Simulation summary

[DFT (r2SCAN)] Hf7N8 in P-1, (11-1) surface: surface energy σ = 1.8 J/m^2
[DFT (r2SCAN)] BaTeS3 in Pnma: volume per atom = 29 Å^3/atom
[r2SCAN+rVV10] Sr2CuTeO6 in I4/m: conduction-band density of states effective mass = 2.23 m_e, DOS effective mass md* for holes = 1.27 m_e, minimum energy separation to the next conduction band for states near the CBM = 3.71 eV, minimum directional electron effective mass = 1.24 m_e, largest principal value of the conduction-band effective mass tensor = 2.98 m_e, magnitude of the exchange splitting of the conduction band edge = 1.42 eV
[DFT (PBEsol)] A15 Nb3Si: ρ_calc = 7.86 g cm⁻³, energy relative to the most stable decomposition products = 74 meV per atom, electronic DOS g(EF) = 1.36 per eV per atom [expt.: Nb3Si (hexagonal): density 7.8 g/cm³]
[DFT (r2SCAN)] K2Dy4Cu4Se9 in C2/m: bulk modulus K = 51 GPa
[r2SCAN+rVV10] Y4GeS3 in R-3m: magnetization M = 0.0 Bohr magnetons per atom
[DFT (r2SCAN)] Nd3Ru2B2N3 in I4/mmm: ρ_calc = 8.16 g cm⁻³, energy relative to the most stable decomposition products = -4 meV per atom, electronic DOS g(EF) = 0.36 per eV per atom
[r2SCAN+rVV10] A15 Mo3Os in Pm-3n: magnetization M = 0.0 Bohr magnetons per atom
[hybrid DFT (HSE06)] ScVO4 in Cmcm: theoretical band gap = 4.6 eV [expt.: ScVO4 (I41/amd): optical gap 3.49 eV (77 K, lowest band of the luminescence excitation spectrum)]
[DFT (PBEsol)] YHfN2(10-14) surface in R-3m: work function φ = 1.9 eV
[DFT (r2SCAN)] Sc5Rh2 in P63/mmc: shear modulus = 19 GPa, Young's modulus = 54 GPa
[DFT (r2SCAN)] ordered BeGe0.5Si0.5N2 in I-4: ρ_calc = 4.13 g cm⁻³, energy relative to the most stable decomposition products = 7 meV per atom, atomization energy per atom = 5.47 eV atom⁻¹
[r2SCAN+D4] joséite-B (Bi4Te2S): magnetization M = 0.0 Bohr magnetons per atom
[DFT (r2SCAN)] YZr3N4 in Pm-3m, point defect Si_i (remark: with one N atom pushed out of its site): Eb of one added Si atom = -5.24 eV, ΔV_rel(Si_i) = 25.5 Å³
[r2SCAN+U] SrMn2F6 in Pnma: shear modulus = 27 GPa, Young's modulus = 73 GPa
[DFT (r2SCAN)] Sr3Ga3Ge2NbO14 in P321: electronic dielectric constant = 3.45, frequency of the softest optical mode at the Brillouin-zone center = 59 1/cm, highest Γ-point phonon frequency including LO–TO splitting = 832 1/cm
[DFT (r2SCAN)] MgMo2O4 in Fd-3m: volume per atom = 12 Å^3/atom
[DFT (r2SCAN)] La3AsS3(1 0 0) surface in P213 (remark: on (100), with the saddle 0.72 eV below the gas): r2SCAN activation energy for H2O dissociation from the gas phase = 0.00 eV
[DFT (r2SCAN)] Mg2MnPd5(0 0 1) surface in Pbam: surface energy σ = 1.4 J/m^2
[HSEsol] Mg4HgCd8Zn3Te16 in I-4: theoretical Eg (with SOC) = 1.60 eV, ρ_calc = 5.48 g cm⁻³, energy relative to the most stable decomposition products = 8 meV per atom
[DFT (r2SCAN)] CaMgZnP2 in P3m1, (11-20) surface: surface energy σ = 0.8 J/m^2
[r2SCAN+U] Mg24ZnNi7O32(1 0 0) surface in Pm-3m: surface energy σ = 1.1 J/m^2
[hybrid DFT (HSE06)] La32SbN31 in Pm-3m: theoretical band gap = 0.3 eV
[a search for hops corrected in HSE06 (with a learned potential, which alone relaxed some or all structures)] Y2Ge2O7 in P21/c (remark: here with no correction for the supercell's size): HSE06 diffusion barrier for interstitial copper along the most favourable path = 0.804 eV
[DFT (r2SCAN)] Nd5Ni2Bi(1 0 0) surface in I4/mcm: surface energy σ = 0.8 J/m^2
[r2SCAN+rVV10] La4S2Cl3 in P-3m1: volume per atom = 27 Å^3/atom
[DFT (r2SCAN)] Ti5VC6(1 0 -1) surface in C2/m: work function φ = 4.3 eV
[r2SCAN+U] NiAsO3 in R-3: volume per atom = 11 Å^3/atom
[DFT (r2SCAN)] Ag2TiO3(3 1 -1) surface in C2/c: ionization energy = 5.8 eV
[r2SCAN+rVV10] CaCd2Te3(2 2 -1) surface in Cc: surface energy σ = 0.4 J/m^2
[r2SCAN+rVV10] TbCoSc6I12 in R-3 (remark: 4f moments left out): magnetization M = 0.0 Bohr magnetons per atom
[DFT (r2SCAN)] CsUO3F in P21/m: volume per atom = 19 Å^3/atom